Crystal; Symmetry; Case; Functional; Theoretical smallest direct gap [eV]; experiment
GaAl3N4; C2/m; -3% biaxial strain in the (001) plane; r²SCAN; 4.757; Al0.75Ga0.25N (alloy, wurtzite, P63mc): band gap = 5.25 eV (film, 300 K, deep-UV photoluminescence)